DFT-PBEsol gives NaInAs₂O₇ (C2, no. 5) a theoretical band gap of 2.5 eV. HSE06+D3(BJ) predicts that HfSn₂S₆ (R-3, no. 148) (remark: without LO-TO splitting) has a highest zone-center phonon frequency of 343 cm⁻¹. DFT-r2SCAN gives MgPt2In (Pmm2) a volume of 17 Å³ per atom. TPSS predicts that Fe4AlGaB4 (C2/m) has a theoretical band gap of 0.0 eV. DD-RSH-CAM predicts that Mg3Zn2Se2Te3 (R3m) (+1% biaxial strain in the (10-10) plane) has a theoretical band gap of 2.3 eV. PET-OMat-S (machine-learned potential) predicts that monteponite (CdO) (-1.2% biaxial strain in the (001) plane) (remark: without LO-TO splitting) has a highest zone-center phonon frequency of 264 cm⁻¹. Measurements on unstrained CdO (rocksalt, Fm-3m) find a highest zone-centre phonon of 262 cm⁻¹ (infrared measurements). WC predicts that RhAl3 (Pm-3n) (remark: doubtful: it includes the strain energy of another functional's geometry) has an energy relative to the P63/mmc structure of 44.99 meV/atom. DFT-HSE06 predicts that ScAgIn (Amm2) has a bulk modulus of 78 GPa.